* Zr₃Co₂Au (P4/mmm): DFT-LDA volume per atom 16.2 A^3/atom
* LaB₈ (P6/mmm): r2SCAN meta-GGA volume per atom 15.4 A^3/atom
* Ag₃Cd₂HgP₃S₁₂ (C2): r2SCAN meta-GGA volume per atom 24.5 A^3/atom
* Co (P6/mmm): r2SCAN meta-GGA volume per atom 10.8 A^3/atom [experimental value: Co (Fm-3m): volume 11.13 Å³/atom (291 K, diffraction)]
* Ga3Bi2SbSe6Te3 (P31m): r2SCAN+D3(BJ) volume per atom 26.6 A^3/atom
* V₄AuAlB₂ (Amm2): HSE06 hybrid DFT volume per atom 12.4 A^3/atom
* Sc₂STe₂ (Cm): rev-vdW-DF2 volume per atom 26.2 A^3/atom
* AlBiTaNbO₈ (P2): WC volume per atom 11.9 A^3/atom
* PrMnSi (P4/nmm): r2SCAN meta-GGA (remark: doubtful) volume per atom 21.6 A^3/atom
* Pt2NiCuAl4 (P4mm): MACE-MPA-0 (machine-learned potential) volume per atom 13.5 A^3/atom
* Hf2Se3 (R-3): DFT (PBEsol) volume per atom 22.0 A^3/atom
* In5GaSe3S3 (Cm): HSE06+D3 volume per atom 27.7 A^3/atom
* PdAuSn₆Sb₂ (C2): DFT (PBEsol) volume per atom 24.3 A^3/atom
* Co4NiCu2 (C2/m): PET-OMat-S (machine-learned potential) volume per atom 11.1 A^3/atom
* CaMn₂Bi₂ (P2₁/m): DFT (PBEsol) (remark: not the ground state) volume per atom 23.5 A^3/atom
* ZnAs₂F₁₂ (P1̄): rVV10 volume per atom 12.4 A^3/atom
* Eu₂Zn₃In (Cm): HSE06 hybrid DFT volume per atom 25.1 A^3/atom
* MgZnAgF₅ (Cmc2₁): r2SCAN meta-GGA volume per atom 12.6 A^3/atom
* Ti₂CPb (C2/m): DFT-LDA volume per atom 15.0 A^3/atom
* ordered MgS₀.₂Se₀.₈ (Immm): r2SCAN meta-GGA volume per atom 19.9 A^3/atom
* Hf₃RuPd₂ (P4/mmm): PET-OMat-S (machine-learned potential) volume per atom 17.9 A^3/atom
* Ge₃AsP₂ (C2/m): MACE-MPA-0+D3(BJ) (machine-learned potential) volume per atom 21.7 A^3/atom
* NbGe₂ (P6₄22): r2SCAN meta-GGA volume per atom 16.2 A^3/atom
* Sc6As4TeS (C2/m): r2SCAN meta-GGA volume per atom 20.8 A^3/atom